Calculated properties

| crystal | space group | system | functional | remark | top zone-centre optical mode [cm-1] | measured |
|---|---|---|---|---|---|---|
| MgCl2 | P42/mnm | - | DFT (r2SCAN) | without LO-TO splitting | 315 | - |
| bromellite (BeO) | - | +1.6% biaxial strain in the (10-10) plane | revPBE+D3(BJ) | doubtful; without LO-TO splitting | 975 | unstrained BeO (bromellite, P63mc): highest zone-centre phonon = 1097 cm⁻¹ (Raman) |
| In$_{2}$PCl | R$\bar{3}$m, rhombohedral | - | PET-OMAD-S (machine-learned potential) | without LO-TO splitting | 240 | - |
| 2H-InCuO$_{2}$ | - | -2.4% biaxial strain in the (0001) plane | DFT (PBEsol) | without LO-TO splitting | 719 | unstrained InCuO2 (3-layer polytype, R-3m): highest zone-centre phonon = 678 cm⁻¹ (powder, Raman) |
| Ga$_{2}$NP | P3m1, trigonal | - | PET-OMAD-S (machine-learned potential) | without LO-TO splitting | 550 | - |
| WMoS2Se2 | P-6m2 | +1.5% uniaxial strain along [1-100], other dimensions held | PBE+D3(BJ) | without LO-TO splitting | 420 | - |
| NbS2 | - | sheet | DFT (PBE) | without LO-TO splitting | 376 | - |
| TaScO$_{4}$ | P$\bar{4}$m2, tetragonal | - | SevenNet-l3i5 (machine-learned potential) | without LO-TO splitting | 672 | - |
| HgCd$_{3}$S$_{2}$Se$_{2}$ | Pmm2, orthorhombic | - | Stillinger-Weber (force field) | without LO-TO splitting | 361 | - |
| wurtzite InP | P6$_{3}$mc, hexagonal | -1% uniaxial strain along [0001] | DFT (r2SCAN) | without LO-TO splitting | 337 | unstrained InP (zinc blende, F-43m): highest zone-centre phonon = 305 cm⁻¹ (single crystal, 300 K, Raman scattering) |
| NbRu | P4/mmm | at 3 GPa | DFT (PBEsol) | without LO-TO splitting | 162 | - |
| GeScSbSe4 | I-4m2 | - | PET-OMAD-S (machine-learned potential) | without LO-TO splitting | 253 | - |
| Pb$_{3}$Se$_{2}$Te | P$\bar{3}$m1, trigonal | +0.75% biaxial strain in the (0001) plane | GFN1-xTB (tight binding) | without LO-TO splitting | 185 | - |
| ZrSn$_{2}$SiO$_{6}$ | Amm2, orthorhombic | - | MACE-MPA-0 (machine-learned potential) | without LO-TO splitting | 866 | - |
| ordered Sc$_{0.5}$In$_{0.5}$N | P4/mmm, tetragonal | - | SevenNet-0 (machine-learned potential) | without LO-TO splitting | 445 | - |
| YPt2AlP | P4/nmm | - | SevenNet-0 (machine-learned potential) | without LO-TO splitting | 310 | - |
| ZnPbS$_{2}$ | R3m, rhombohedral | - | PET-OMat-S (machine-learned potential) | without LO-TO splitting | 292 | - |
| GaMgSe$_{2}$I | P2/m, monoclinic | - | DFT (PBEsol) | without LO-TO splitting | 292 | - |
| ordered Ta$_{0.5}$Nb$_{0.5}$C | C2/m, monoclinic | - | MACE-MPA-0 (machine-learned potential) | without LO-TO splitting | 678 | - |
| Zr4TiN5 | C2/m | - | PET-OMat-S (machine-learned potential) | without LO-TO splitting | 521 | - |
| Li$_{2}$AgSb | Fm$\bar{3}$m, cubic | - | MACE-MPA-0 (machine-learned potential) | without LO-TO splitting | 289 | - |
| Hg3S2Se | I-4m2 | - | PET-OMat-S (machine-learned potential) | without LO-TO splitting | 237 | - |
| TaB | Fm$\bar{3}$m, cubic | on the lattice of TaC | DFT (PBEsol) | without LO-TO splitting | 673 | - |
| rutile-type WO$_{2}$ | - | - | DFT (r2SCAN) | without LO-TO splitting | 727 | - |